NbTa7 (No. 123); r²SCAN; atomic volume 18 Å³ per atom
Ag2BaS2SeSnTe (No. 1); MS1; atomic volume 29 Å³ per atom
alpha-BeI2 (No. 72); PET-OMAD-S+D3(BJ) (machine-learned potential); atomic volume 30 Å³ per atom; vs experimental value: volume = 34.29 Å³/atom (diffraction)
Sr3NbFe2O9 (P-3m1); GGA-PBEsol; atomic volume 12 Å³ per atom